Within DFT-PBEsol, the (1 1 0) face of monoclinic Cd2 Rb2 S1 Se2 (space group C2/m, #12) (12.2 Å thick layer) is found to have an ionization potential (IP) of 4.06 eV.

The (1 1 0) face of orthorhombic calcium stannate (CaSnO₃) (space group Cmcm, #63) (6.0 Å thick layer) was studied in optB86b-vdW, where its ionization potential (IP) equals 5.23 eV. In experiments on CaSnO3 (Pnma), the ionisation energy is 8.207 eV (film, 17 nm, in situ UPS).

Within DFT-HSE06, the (1 0 0) face of orthorhombic Al1 As1 In1 Sb1 (space group Pmn2₁, #31) (15.1 Å thick layer) is found to have an ionization potential (IP) of 5.29 eV.

The (1 0 0) face of triclinic Li1 Na3 O5 W1 (space group P1̄, #2) (10.4 Å thick layer) was studied in N12-SX, where its ionization potential (IP) equals 4.20 eV.

Within HISS+SOC, the (0 1 0) face of monoclinic F6 K3 La1 (space group C2/m, #12) (6.7 Å thick layer) is found to have an ionization potential (IP) of 9.34 eV.

Within DFT-r2SCAN, the (0 1 0) face of monoclinic As3 Bi1 Se6 (space group P2₁/m, #11) (3.8 Å thick layer) is found to have an ionization potential (IP) of 5.56 eV.

The (0 0 1) face of monoclinic Ag1 As2 (space group P2₁/c, #14) (15.4 Å thick layer) was studied in rev-vdW-DF2, where its ionization potential (IP) equals 4.73 eV.

The (11-20) surface of Mg2SeTe (space group R-3m) (6.0 Å film) was studied in DFT-r2SCAN, where its ionization potential (IP) equals 4.66 eV.

The (11-20) surface of SrCa2N2 (space group P-3m1) (11.8 Å film) was studied in DFT-r2SCAN, where its ionization potential (IP) equals 2.82 eV.

The (112̄0) face of rhombohedral Mg1 Se2 Sr1 (space group R3̄m, #166) (10.3 Å thick layer) was studied in DFT-r2SCAN, where its ionization potential (IP) equals 4.41 eV.

Within HISS, the (1 0 0) face of tetragonal Ge2 Pt1 Zr2 (space group P4/mbm, #127) (6.5 Å thick layer) is found to have an ionization potential (IP) of 3.96 eV.

Within r²SCAN+rVV10, the (0 1 0) face of orthorhombic Ba1 Bi2 O6 (space group Fddd, #70) (4.0 Å thick layer) is found to have an ionization potential (IP) of 6.96 eV.